GGA-PBEsol gives CaMgFeH₆ (F-43m) a ΔHf of -0.48 eV per atom.
LDA gives ordered W₀.₅Mo₀.₅Se₀.₇₅Te₁.₂₅ (P3m1) (+1.6% (0001) biaxial strain, out-of-plane dimension fixed) (remark: doubtful: the gap is so narrow that the bands may be crossed or inverted) a calculated direct gap Eg,dir of 0.115 eV.
SevenNet-0 (machine-learned potential) gives paraelectric LiNbO3 (R-3c) (remark: without LO-TO splitting) an ω_max(Γ) of 830 cm⁻¹. In experiments on LiNbO3 (R-3), the highest zone-centre phonon is 738 cm⁻¹ (powder, Raman scattering).
PW91 predicts that NaCl-type barium selenide (+2.4% (001) biaxial strain, out-of-plane dimension fixed) has a calculated band gap of 2.05 eV. Experimentally, unstrained BaSe (Fm-3m) has a band gap of 3.7 eV.
LDA predicts that NiAg₃ (P4/mmm) (-1.5% [110] uniaxial strain) (remark: doubtful) has a DOS within ~0.2 eV of EF of 0.537 states/eV per atom.
GGA-PBEsol predicts that Mn₃ZnO₄ (R-3m) has a cell volume per atom of 10.2 Å³ per atom.
PET-OMat-S (machine-learned potential) gives Pb₃Ge₁₃ (P3m1) (remark: without LO-TO splitting) an ω_max(Γ) of 253 cm⁻¹.
GGA-PBE predicts that ZrTa₃C₄ (C2/m) has a DOS within ~0.4 eV of EF of 0.288 states/eV per atom.
GGA-PBE gives PtSi5C5Sn (P3m1) (+1.6% uniaxial strain along [1-100]) a DOS within ~0.4 eV of EF of 0.114 states/eV per atom.
PBE+D3(BJ) predicts that trigonal tellurium (-4.5% [1-100] uniaxial strain) (remark: doubtful: the gap is so narrow that the bands may be crossed or inverted) has a calculated direct gap Eg,dir of 0.042 eV. In experiments on unstrained Te (P3121), the band gap is 0.33 eV (bulk).
PBE+D3(BJ) predicts that In3GaSe4 (P3m1) (+2% uniaxial strain along [1-100], other dimensions held) has a mean NN distance of 2.624 angstrom, a d_min(Ga–first shell) of 2.547 angstrom and a longest Ga bond length in the first coordination shell of 2.632 angstrom.
GGA-PBEsol gives ZnSiPAs (P3m1) a stiffness matrix element C44 of 29.96 GPa.
GGA-PBE predicts that K2NiF4-type Sr₂MnO₄ (+1.6% equibiaxial strain in (001)) has an a of 3.874 angstrom, a unit-cell parameter c of 12.49 angstrom, a ρ of 5.214 g cm⁻³, a mean NN distance of 2.102 angstrom, a d_min(O–first shell) of 1.937 angstrom and a longest O bond length in the first coordination shell of 1.945 angstrom. Experiment gives unstrained Sr2MnO4 (K2MgF4 type, I4/mmm) a = 3.79, c = 12.43 Å.
MACE-MPA-0 (machine-learned potential) gives Ag₉CuIn₂Sn₄ (Cm) a compression modulus of 59 GPa.
GGA-PBE gives HfWVC₃ (P3m1) an a of 3.128 angstrom, a unit-cell parameter c of 7.531 angstrom, a ρ of 11.70 g cm⁻³ and a mean NN distance of 2.171 angstrom.
GGA-PBE gives cubic SbRb₃ a cell volume per atom of 45.2 Å³ per atom.
HSE06@PBE gives ordered Mg₀.₅Zn₀.₅O (Pmc2₁) a calculated direct gap Eg,dir of 3.869 eV. Measurements on Mg0.5Zn0.5O (alloy, P63mc) find a band gap of 4.5 eV (film).
LDA predicts that Nb2VN3 (P-6m2) (+1.2% biaxial strain in the (0001) plane) has a DOS within ~0.4 eV of EF of 0.233 states/eV per atom.
GGA-PBEsol predicts that TiMoSeS (P3m1) (-0.75% [11-20] uniaxial strain) has an a of 3.258 angstrom, a unit-cell parameter c of 6.613 angstrom, a ρ of 6.995 g cm⁻³, a mean NN distance of 2.455 angstrom, a d_min(Mo–first shell) of 2.437 angstrom and a longest Mo bond length in the first coordination shell of 2.604 angstrom.
r²SCAN predicts that ordered NaTa₀.₅Nb₀.₅O₃ (R3) (+2% (0001) biaxial strain, out-of-plane dimension fixed) (remark: doubtful) has a hole effective mass (harmonic mean over directions) of 2.956 m_e.
GGA-PBE predicts that ordered ZnS₀.₇₅Se₀.₂₅ (P3m1) (+2% equibiaxial strain in (0001)) has an effective mass of electrons of 0.14 m_e.
LDA predicts that ordered Al₀.₅Ga₀.₅BN₂ (P-42m) (remark: without LO-TO splitting) has an ω_max(Γ) of 958 cm⁻¹.
PET-OMat-S (machine-learned potential) gives MoWNi (P3m1) (remark: without LO-TO splitting) an ω_max(Γ) of 221 cm⁻¹.
r²SCAN predicts that B2 FeCo (Pm-3m) has a DOS within ~0.2 eV of EF of 0.246 states/eV per atom, a near-EF spin polarization of 13.23 % and a largest local magnetic moment (spin contribution) of 3.212 Bohr magnetons. Experiment gives it an ordered moment of 2.9 μB (for Fe, ordered alloy, neutron diffraction and magnetometer).